DFT results

| Formula | Symmetry | Case | measured | Method | Remark | Result |
|---|---|---|---|---|---|---|
| HfRhPdCu | #47 | - | - | r2SCAN+D3(BJ)-ATM | - | computed energy gap 0.00 eV |
| NaLiSO4 (lithium sodium sulfate) | #82 | fixed NaLiSeO4 cell | - | DFT-PBEsol | without LO-TO splitting | top zone-centre optical mode 1072 cm-1 |
| ordered YScSe1.5S0.5 | #6 | (001) biaxial strain, ε = -3% | - | mBEEF | - | computed energy gap 0.00 eV |
| BaCd2AgGe | I4mm | - | - | DFT-r2SCAN | - | phonon-limited basal-plane resistivity at 300 K 24.33 μΩ cm; phonon-limited resistivity along the c axis at 300 K 16.04 μΩ cm; total EPC strength λ 0.363; electronic mean free path at T = 300 K 9.477 nm |
| ordered Ga0.4Al0.6N | #160 | (0001) biaxial strain, ε = -3.6% | Ga0.4Al0.6N (alloy, wurtzite, P63mc): band gap 4.72 eV (film, 295 K, optical transmission) | mBJ | - | computed energy gap 4.00 eV |
| LiSe | #2 | - | - | DFT-PBEsol | - | computed smallest direct gap 0.789 eV |
| CaPdN | P42/mmc | on the lattice of CaNiN | - | DFT-HSE06 | - | density of states N(E) averaged over approximately EF ± 0.2 eV 0.234 states/eV per atom |
| Bi8Pd3Rh | #12 | - | - | PET-MAD-S 1.6 (machine-learned potential) | - | atomic volume 25.8 Å³/atom |